Compound & Symmetry & System & Theory & Calculated band gap [eV] & measured \\
\hline
NbVB$_{4}$ & Pmmm & superlattice period 1 + 1 & mBEEF & 0.00 & - \\
NiAs-type AlP & - & P = 2 GPa & LDA & 0.00 & AlP (F-43m) at ambient pressure: band gap = 2.52 eV \\
Hf$_{3}$SeS$_{5}$ & R3 & - & optPBE-vdW & 1.07 & Hf3SeS5 (alloy, P-3m1): band gap = 1.73 eV (300 K, optical absorption edge) \\
Co4HfNbSi4 & Cmmm & - & HSE12s & 0.00 & - \\